HSE gives glaserite-type K3LuV2O8 a calculated band gap of 4.99 eV.
HSE gives Mg2ZnN2 (R-3m) a calculated band gap of 2.45 eV.
r²SCAN gives LiScZn2Sn2 (P3m1) (no spin) a calculated band gap of 0.00 eV.
r²SCAN predicts that Cs2CoF5 (Fmm2) has a calculated band gap of 1.22 eV.
vdW-DF3-opt2 predicts that TaOCl2 (C2/m) has a calculated band gap of 0.77 eV.
HSEsol predicts that Li2ZnSiSe4 (I-4) has a calculated band gap of 3.67 eV.
HSE gives RbTiMo2O8 (P-3m1) a calculated band gap of 0.44 eV.
r2SCANh gives Cs2AgBiCl6 double perovskite (Fm-3m) a calculated band gap of 2.85 eV. As measured, Cs2AgBiCl6 (Fm-3m) has a band gap of 2.77 eV (double perovskite).
HSE gives Mg2B2O5 (P-1) a calculated band gap of 7.25 eV.
r2SCAN+rVV10 gives Sr3Fe2O5Cl2 (I4/mmm) a calculated band gap of 1.79 eV. When Sr3Fe2O5Cl2 (I4/mmm) is measured, the optical gap is 2.2 eV (from a Tauc plot that assumes a direct gap, at room temperature, by spectroscopic ellipsometry, on a single crystal).
HSE06+D3 gives AgTcCl6 (C2) a calculated band gap of 0.61 eV.
HSE gives ZrRhSb (F-43m) a calculated band gap of 1.54 eV.